formula  symmetry  system  experimental value  functional  remark  result
trigonal CdHg$_3$Zn$_2$S$_6$  P3m1, No. 156  -  -  r²SCAN  -  average volume per atom 23.7 Å³/atom
orthorhombic PdNiZn$_2$  Pmmm, No. 47  -  -  PET-OMat-S (machine-learned potential)  -  minimum optical phonon frequency ω$_{min}$ at the Γ point (imaginary modes negative) 128.2 cm⁻¹
tetragonal LiMnVF$_6$  P4$_2$nm, No. 102  -  a = 4.735, c = 9.41 Å (293 K, diffraction); LiMnVF6 (trigonal, LiMnGaF6 type, P321): density = 3.705 g/cm³ (X-ray density)  r²SCAN  -  lattice parameter along the a axis 4.694 Å; length of lattice vector c 9.365 Å; D$_{calc}$ 3.651 g/cc; average nearest-neighbour interatomic distance 1.970 Å
stannite copper cadmium tin sulfide  -  -  -  r²SCAN  without LO-TO splitting  highest phonon wavenumber at q = 0 (without LO–TO splitting) 346 cm⁻¹
orthorhombic CuZnO$_2$  Pmma, No. 51  -  -  r2SCAN+rVV10  doubtful: it includes the strain energy of another functional's geometry  ΔH$_f$ -0.85 eV/atom
Si2GeO6  C222  +2% biaxial strain in the (010) plane  -  r²SCAN  -  longest Si bond length in the first coordination shell 1.619 Å; out-of-plane strain ε$_⊥$ for the (010) orientation -2.475 %
trigonal In$_3$GaAl$_2$N$_6$  P3m1, No. 156  -1% uniaxial deformation along [0001]  -  GGA-PBEsol  -  average volume per atom 13.0 Å³/atom
rhombohedral NaLiTa$_2$O$_6$  R3, No. 146  -  -  SevenNet-l3i5 (machine-learned potential)  without LO-TO splitting  highest phonon wavenumber at q = 0 (without LO–TO splitting) 904 cm⁻¹
rhombohedral InGaO$_3$  R3c, No. 161  -0.8% isotropic strain within the (11$\bar{2}$0) plane  -  PET-MAD-S 1.6 (machine-learned potential)  -  strain energy per atom 1.325 meV per atom; mean in-plane normal stress in the tension-positive convention -2.495 GPa
theta-alumina  C2/m, No. 12  +1% uniaxial deformation along [010]  -  r²SCAN  -  strain energy per atom 1.025 meV per atom; applied uniaxial stress (σ > 0 for tension) 3.536 GPa
orthorhombic GaB$_3$N$_2$P$_2$  Imm2, No. 44  +0.8% isotropic strain within the (010) plane  -  PBE0  -  calculated E$_g$ 2.90 eV
Al2NP  P-4m2  -  -  GGA-PBEsol  -  G$_H$ 58.05 GPa; isotropic Young's modulus in the Voigt–Reuss–Hill (VRH) scheme 149.6 GPa; elastic stiffness coefficient c$_{11}$ 193.6 GPa; elastic stiffness coefficient c$_{12}$ 67.63 GPa; elastic stiffness coefficient c$_{13}$ 95.61 GPa; elastic stiffness coefficient c$_{33}$ 154.9 GPa
monoclinic GeSn$_2$N$_4$  P2$_1$/m, No. 11  -  -  HSE  -  calculated E$_g$ (direct) 1.873 eV
4H-zinc sulfide  -  -1.5% isotropic strain within the (0001) plane  -  Stillinger-Weber (force field)  -  minimum optical phonon frequency ω$_{min}$ at the Γ point (imaginary modes negative) 56.54 cm⁻¹
trigonal W$_2$MoO$_9$  P$\bar{3}$m1, No. 164  +1.6% uniaxial deformation along [0001]  -  GGA-PBEsol  doubtful: the gap is so narrow that the bands may be inverted  hole effective mass (harmonic mean over directions) 1.687 m_e
γ-tellurium dioxide  -  +1.6% uniaxial deformation along [100]  unstrained TeO2 (P212121): volume = 15.23 Å³/atom (diffraction)  PET-OMAD-S+D3(BJ) (machine-learned potential)  doubtful: it relaxed to a cell whose proportions differ from the given one's by over 8%  average volume per atom 13.8 Å³/atom